{"formula": "monoclinic Zr₄HfAlN₆", "sg": "C2/m", "case": "+0.5% biaxial strain parallel to (001)", "xc": "HISS", "density of states within about 0.4 eV of the Fermi level [states/eV per atom]": 0.194}
{"formula": "rhombohedral CsCl₃", "sg": "R-3m", "xc": "PET-OMAD-S (machine-learned potential)", "elastic constant C11 [GPa]": 12.41, "elastic constant C12 [GPa]": 8.19, "elastic constant C13 [GPa]": 3.44, "elastic constant C33 [GPa]": 15.05, "elastic constant C44 [GPa]": -0.40}
{"formula": "hexagonal Nb₃GeO₆", "sg": "P6₃22", "case": "+1.6% biaxial (0001) strain at constant perpendicular cell length", "xc": "r²SCAN", "density of states within about 0.4 eV of the Fermi level [states/eV per atom]": 0.434, "energy relative to the unstrained cell [meV/atom]": 8.935, "mean in-plane stress, positive in tension [GPa]": 7.043}
{"formula": "orthorhombic Ta₃Co₄Ge₄", "sg": "Immm", "xc": "BEEF-vdW", "calculated band gap [eV]": 0.00}
{"formula": "orthorhombic In₃Al₄As₆Sb", "sg": "Imm2", "xc": "HSE06", "volume [Å³/atom]": 25.9}
{"formula": "Sr5CaCd4", "sg": "P4/mmm", "xc": "PET-OMat-S (machine-learned potential)", "formation energy [eV/atom]": -0.27}
{"formula": "orthorhombic HfSe₂", "sg": "Pnma", "xc": "PET-OMat-S (machine-learned potential)", "remark": "doubtful: it includes the strain energy of another functional's geometry", "formation energy [eV/atom]": -1.08}
{"formula": "Cd8SeS3Te4", "sg": "Pm", "case": "at 3 GPa", "xc": "HSE06", "longest distance from S to its first shell of neighbours [Å]": 2.587, "change in volume [%]": -5.526}
{"formula": "BaPdS2O", "sg": "Cmcm", "xc": "PBEsol", "volume [Å³/atom]": 19.5}
{"formula": "γ-Ni₂SiO₄", "case": "at 10 GPa", "xc": "PBEsol+SOC", "largest spin moment on one atom [μB]": 1.547, "largest orbital moment on one atom, in size [μB]": 0.135, "experiment": "Ni2SiO4 (Pnma): ordered moment 2.08 μB (for Ni, the larger of two sites' moments, at 2 K, by neutron diffraction, on a powder)"}
{"formula": "cubic Al", "sg": "Pm-3n", "xc": "HSE06", "volume [Å³/atom]": 16.7, "experiment": "Al (Fm-3m): volume 16.41 Å³/atom (diffraction)"}
{"formula": "tetragonal Sr₆AlGaO₂", "sg": "I4/mmm", "xc": "BEEF-vdW", "volume [Å³/atom]": 28.0}